Ba$_2$ZnAl$_3$Si$_4$ (space group P$\bar{4}$m2), spin polarization neglected by r2SCAN -> mean atomic volume 22.7 Å³/atom
Mn$_3$FeAsSe$_3$ (space group Cm) by r2SCAN -> mean atomic volume 23.9 Å³/atom
Na$_3$CO$_2$I$_3$ (space group Cmcm) by PBE -> mean atomic volume 37.1 Å³/atom
Rb2OsNbO6 (space group P-6m2) by r2SCAN -> mean atomic volume 14.4 Å³/atom
tetragonal Mo2B (space group I4/mcm), no spin by r2SCAN -> mean atomic volume 12.1 Å³/atom; vs experiment: Mo2B (I4/mcm): volume 12.15 Å³/atom (diffraction)
Li$_2$ThO$_3$ (space group Immm) by r2SCAN -> mean atomic volume 12.7 Å³/atom
AgPdF6 (space group P-1) by PBE -> mean atomic volume 14.6 Å³/atom; vs experiment: volume 13.19 Å³/atom (diffraction)
LiGaH4 (space group C2/c) by r2SCAN -> mean atomic volume 10.9 Å³/atom
SrIBr (strontium bromoiodide) (space group P2$_1$/c) by r2SCAN+rVV10 -> mean atomic volume 38.9 Å³/atom
SrAlH$_3$ (space group P2$_1$/m) by HSE06 -> mean atomic volume 14.3 Å³/atom
YB2Br (space group I4/mmm) by PBE -> mean atomic volume 19.2 Å³/atom
BeAlP$_2$ (space group I$\bar{4}$2d) by r2SCAN -> mean atomic volume 17.7 Å³/atom